DFT results

Sb₂Se₂Te (space group R3̄m), -2% uniaxial strain along [0001]
functional: vdW-DF-cx
computed lowest direct band-gap energy E_dir: 0.420 eV

thallium gallium telluride (space group Ama2), on the lattice of CsGaTe2
functional: hybrid DFT (HSE06)
computed lowest direct band-gap energy E_dir: 1.521 eV
harmonic average of the effective mass of holes over crystal directions: 0.757 m₀
experiment: unstrained TlGaTe2 (I4/mcm): hole mass 0.73 m_e (Hall effect analysis)

LaFCl₂ (space group R3m)
functional: mTASK
computed lowest direct band-gap energy E_dir: 6.052 eV

C18H14O2Se2 (space group P-1), +3% biaxial strain in the (001) plane
functional: r2SCAN50
computed lowest direct band-gap energy E_dir: 4.050 eV

CuAgC₄N₆ (space group Amm2), +1% biaxial strain in the (001) plane
functional: DFT (LDA)
computed lowest direct band-gap energy E_dir: 2.504 eV

CN₂OS₂ (space group P2₁2₁2₁)
functional: N12-SX
computed lowest direct band-gap energy E_dir: 3.470 eV
median ħω of optical transitions: 7.467 eV

wurtzite ZnTe (space group P63mc), +2% uniaxial strain along [11-20]
functional: LDA (VWN)
computed lowest direct band-gap energy E_dir: 0.873 eV
experiment: ZnTe (P63mc): band gap 2.3 eV (nanostructure, micro-photoluminescence of single nanowires at room temperature)

rock-salt PbTe (space group Fm-3m)
functional: DFT-PBEsol
computed lowest direct band-gap energy E_dir: 0.650 eV
experiment: smallest direct gap 0.32 eV (rocksalt, 300 K)

NaCaSbCl6 (space group P312)
functional: hybrid DFT (HSE06)
computed lowest direct band-gap energy E_dir: 4.243 eV

Cs₂Na₂HfS₄ (space group C222)
functional: DFT (LDA)
computed lowest direct band-gap energy E_dir: 2.903 eV

Ge4SeTe3 (space group Pm)
functional: LMBJ
computed lowest direct band-gap energy E_dir: 0.541 eV

LiNbO3-type ZnGeO3 (space group R3c), at 1.5 GPa
functional: SCAN
computed lowest direct band-gap energy E_dir: 2.364 eV

IBr₃ (space group P1̄), at 4 GPa
functional: DD-r2SCANH
computed lowest direct band-gap energy E_dir: 1.758 eV

C₁₈H₁₀Br₂N₂O₄ (space group P2₁/c), at 1 GPa
functional: DFT (LDA)
computed lowest direct band-gap energy E_dir: 0.430 eV

BaSr₅O₆ (space group C2/m)
functional: optB88-vdW
computed lowest direct band-gap energy E_dir: 3.011 eV

Cu₂CdSnSeS₃ (space group P1)
functional: DFT (LDA)
remark: doubtful: the gap is so narrow that the bands may be crossed or inverted
computed lowest direct band-gap energy E_dir: 0.058 eV

tungsten trioxide (space group P4̄2₁m), -0.8% uniaxial strain along [001]
functional: M06-SX
computed lowest direct band-gap energy E_dir: 3.072 eV
experiment: unstrained WO3 (P21/c): smallest direct gap 3.5 eV (direct optical gap, photoelectrochemical)

LiO₂Cl (space group Cmcm)
functional: hybrid DFT (HSE06)
remark: doubtful: it relaxed to a cell whose proportions differ from the given one's by over 8%
computed lowest direct band-gap energy E_dir: 5.274 eV

KYbS₂ (space group P6₃/mmc)
functional: MS2
remark: 4f levels left out
computed lowest direct band-gap energy E_dir: 3.453 eV

C₁₁H₂₄Cl₆Ga₂Te₂ (space group P1̄)
functional: optB86b-vdW
computed lowest direct band-gap energy E_dir: 3.895 eV

Mg5BeNiO8 (space group Immm)
functional: optB86b-vdW
computed lowest direct band-gap energy E_dir: 1.635 eV

C6H8Cl2N2Ni (space group P2/c), at 4.5 GPa
functional: B3LYP
computed lowest direct band-gap energy E_dir: 3.681 eV

PbSrAsBr (space group R3m)
functional: hybrid DFT (HSE06)
computed lowest direct band-gap energy E_dir: 1.811 eV
median ħω of optical transitions: 4.536 eV

Li₅AgS₄ (space group C2/m)
functional: r2SCANh
computed lowest direct band-gap energy E_dir: 1.526 eV
median ħω of optical transitions: 2.754 eV